Simulation summary

Calculations on tetragonal intermetallic ZrTiLiIn (P4mm) with MACE-MPA-0 (machine-learned potential) yield a mean atomic volume of 18.7 Å^3/atom.
With rev-vdW-DF2, we obtain for Ca3Li2Al (P4/mmm) (remark: doubtful: it includes the strain energy of another functional's geometry) a formation energy of -0.08 eV per atom.
With DFT (LDA), we obtain for hexagonal LuNiAs (lutetium nickel arsenide) (P6₃/mmc) a calculated energy band gap of 0.00 eV.
With hybrid DFT (HSE06), we obtain for monoclinic Ba₃Sr₅Ge₁₆ (barium strontium germanide) (Pm) (remark: doubtful: the cells may differ in a second way, such as a distortion that only some of them made, so their differences needn't come from the stated change) a calculated energy band gap of 0.69 eV.
Calculations on RbKS5 (Cm) with DFT (r2SCAN) yield an ε(0) of 5.5.
With PET-MAD-S 1.6 (machine-learned potential), we obtain for sphalerite ZnSe (uniaxial [111] strain of +3%) a mean atomic volume of 23.1 Å^3/atom. Measurements on unstrained ZnSe (F-43m) find a volume of 22.76 Å³/atom (diffraction).
Calculations on trigonal Ti₆N (titanium nitride) (P3̄1m) with PBEsol+DMFT yield a largest persistent d-electron local moment in the paramagnet of 0.117 Bohr magnetons, an instantaneous d-shell moment (maximum over sites) of 1.635 Bohr magnetons and a mass enhancement m*/m of 1.240.
Calculations on PbSnTe2 (R3m) with DFT (LDA) (remark: doubtful: the gap is so narrow that the bands may be crossed or inverted) yield a calculated lowest direct bandgap of 0.884 eV.
With AM05, we obtain for tetragonal Fe₆ZnGe (iron zinc germanide) (P4/mmm) (under biaxial strain of +1.6% in the (001) plane, other dimensions fixed) a magnetic moment per atom of 1.77 μB/atom.
With DFT (r2SCAN), we obtain for tetragonal intermetallic YZr₂Rh₃ (P4/mmm) an ab-plane electron-phonon resistivity at 300 K of 33.17 micro-ohm cm, a phonon-limited resistivity along the c axis at 300 K of 39.78 micro-ohm cm, an electron-phonon coupling constant λ of 0.849 and an electron mean free path λ (300 K) of 3.405 nm.
Calculations on wurtzite CdS (P6₃mc) (uniaxial [0001] strain of -1%) with AM05 (remark: without LO-TO splitting) yield an ω_max(Γ) of 294 cm⁻¹. In experiments on CdS (F-43m), the highest zone-centre phonon is 246 cm⁻¹ (film, 4.1 nm, 100 K, in situ resonant Raman).
Calculations on tetragonal intermetallic TaNbAu₂ (P4/mmm) with DFT (LDA) yield a frequency of the lowest Γ-point optical mode (negative values denote imaginary frequencies) of 94.74 cm⁻¹.